Simulation summary

According to optPBE-vdW, CrZnAl2 in I-4m2, #119 (on the lattice of WZnAl2) has a magnetic moment per atom of 0.40 μB per atom.

According to GFN1-xTB (tight binding), alpha-Sn in Fd-3m has a mean atomic volume of 34.4 Å³/atom. In experiments on Sn (Fd-3m), the volume is 34.19 Å³/atom (diffraction).

According to MACE-MPA-0 (machine-learned potential), ordered Rb0.5Li0.5Br in Immm, #71 (+1.5% uniaxial strain along [100], other dimensions held) has an elastic strain energy of 0.630 meV/atom and a uniaxial stress (tension positive) of 0.399 GPa.

According to LDA, In3Ga2Al2As7 in R3m has a calculated lowest direct band-gap energy E_dir of 0.172 eV.

At the MACE-MPA-0 (machine-learned potential) level, SrRhSn in P4/nmm, #129 (+3% uniaxial strain along [110]) shows a mean atomic volume of 27.6 Å³/atom.

At the HSE06 level, ordered Ga2.5Al0.5N2As in P3m1, #156 shows a heat of formation of -0.27 eV per atom.

According to HSE06+D3(BJ), HfPtS3Te in P3m1, #156 has an elastic stiffness constant C13 of 22.38 GPa, an elastic stiffness constant C33 of 50.01 GPa, an elastic stiffness constant C44 of 20.74 GPa and a νH of 0.234.

According to HSEsol, ordered Sn0.5Ge0.5S0.25Se0.75 in R3m, #160 has a calculated VBM–CBM gap of 0.37 eV.

According to LAK, SiGe in Pmma has a heat of formation of 0.03 eV per atom.

At the r2SCAN level, NbCoMo4 in Cmm2, #35 (remark: doubtful: a missing or small moment may come from starting with too little spin, or none) shows a density of states within about 0.2 eV of the Fermi energy of 0.730 states/eV per atom.

At the LDA level, W3Ta in R-3m, #166 (on the lattice of W3Fe) shows a calculated VBM–CBM gap of 0.00 eV.

According to PBEsol, Cs2AgRhCl6 in Fm-3m (remark: without LO-TO splitting) has a top zone-centre optical mode of 303 cm⁻¹.

At the PET-MAD-S 1.6 (machine-learned potential) level, HfZr2N3 in P-6m2, #187 shows a mean atomic volume of 11.9 Å³/atom.

At the HLE17 level, ordered TlGaS1.5Te0.5 in P3m1, #156 shows a directional harmonic mean hole mass ⟨1/mh*⟩⁻¹ of 0.409 m₀.

At the SevenNet-0 (machine-learned potential) level, Mg6TiO8 in Fm-3m, #225 shows a bulk modulus B0 of 128 GPa.

According to r2SCAN, Ta3V3CN2 in P3m1 has a mean atomic volume of 12.1 Å³/atom.

At the HSE06 level, Sn2O3 in R-3 shows a calculated VBM–CBM gap of 3.21 eV.

According to LAK, CsPN2 in Fd-3m, #227 has a calculated VBM–CBM gap of 3.02 eV.

At the r2SCAN level, In2AlAs2Bi in Imm2, #44 shows a heat of formation of -0.27 eV per atom.

According to HSE06, AlGa2BSb3As in Pm has a mean atomic volume of 24.4 Å³/atom.

At the PBEsol level, LaAg4In in Cmmm shows a frequency of the lowest Γ-point optical mode (negative values denote imaginary frequencies) of 35.79 cm⁻¹, an electron-phonon coupling constant λ of 0.375 and an electronic MFP λe (T = 300 K) of 7.205 nm.

According to EV93, ordered Al2Se1.5S1.5 in Cm, #8 (+1% uniaxial strain along [001], other dimensions held) has a calculated VBM–CBM gap of 1.90 eV.

According to HSE06, Ca3NbO4 in P2/c, #13 (on the lattice of Ca3VO4) (remark: doubtful: a missing or small moment may come from starting with too little spin, or none) has a calculated VBM–CBM gap of 0.00 eV.

According to HSE06, Ba2Zn3Ga in Pmm2, #25 has a frequency of the lowest Γ-point optical mode (negative values denote imaginary frequencies) of 50.85 cm⁻¹.